DFT results

When SnO (P4/nmm) is measured, the volume is 17.48 Å³/atom (diffraction). We ran DFT (LDA) on α-SnO in P4/nmm and found that its volume is 16.3 A^3/atom. When GeSi7 in R3 is calculated with PET-OMAD-S (machine-learned potential), the volume is 18.3 A^3/atom. We ran MACE-MPA-0 (machine-learned potential) on BiP in P-6m2 and found that its volume is 25.2 A^3/atom. When Co4GeSi3 in R3 is calculated with MACE-MPA-0 (machine-learned potential), the volume is 11.1 A^3/atom. We ran DFT-PBEsol on RbN2 in I4/mmm (-1.5% biaxial strain in the (100) plane) and found that its volume is 20.6 A^3/atom. When ReMoO6 in Imma (at 4.5 GPa) is calculated with DFT-r2SCAN, the volume is 13.3 A^3/atom. We ran DFT-PBEsol on Mn2PtNi5 in Cmmm (+2% uniaxial strain along [100]) and found that its volume is 11.5 A^3/atom. As measured, Sb (R-3m) has a volume of 29.99 Å³/atom (78 K, diffraction). When rhombohedral Sb in R-3m is calculated with DFT-r2SCAN, the volume is 31.5 A^3/atom. When Zr3S4 in Cmmm (-3% biaxial strain in the (100) plane) is calculated with DFT-PBE, the volume is 19.1 A^3/atom. We ran DFT-PBEsol on FeRu in Pm-3m (+1% biaxial strain in the (001) plane) and found that its volume is 12.5 A^3/atom. When RuCo2PtSi8 in P2/m is calculated with MACE-MPA-0 (machine-learned potential), the volume is 14.3 A^3/atom. We ran PET-OMat-S (machine-learned potential) on PtNiGeSi in Pm and found that its volume is 14.6 A^3/atom.